[HSE03] Al6Ga2Co (10-10) surface [P-62m, no. 189], film thickness 11.8 Å (remark: doubtful: it includes the strain energy of another functional's geometry): γ_surf = 0.97 J m⁻²
[EAM (force field)] PtZr2Mg [P4mm, no. 99] (remark: without LO-TO splitting): highest optical phonon frequency at Γ = 289 1/cm
[r2SCAN meta-GGA] Pd3Ba4 [I-43d, no. 220], Au-for-Pd substitution (Au_Pd), sublattice concentration 1/12: density of states within about 0.4 eV of the Fermi energy = 0.575 states/eV per atom
[WC] chalcopyrite AlAgSe2: theoretical largest spacing between adjacent energy levels near the Fermi level = 1.086 eV, theoretical E_LUMO − E_HOMO = 1.086 eV; vs observed: band gap 2.55 eV
[r2SCAN meta-GGA] Ga3Pt2Mg4, film with its surfaces parallel to the (100) planes, ~14 Å thick, indexed on the ordered crystal's axes: theoretical band gap Eg = 0.00 eV
[r2SCAN meta-GGA] Ga2PdIr2FeTi2 [P-4m2, no. 115]: cell volume per atom = 13.9 A^3/atom
[r2SCAN meta-GGA] Ba2MgPd4In3 [C222], La substituting for Ba, 1 in 6: density of states within about 0.4 eV of the Fermi energy = 0.537 states/eV per atom
[vdW-DF] In8P6AsSb [Pm, no. 6], neutral As self-interstitial (As_i), 32-atom simulation cell: theoretical E_LUMO − E_HOMO = 0.000 eV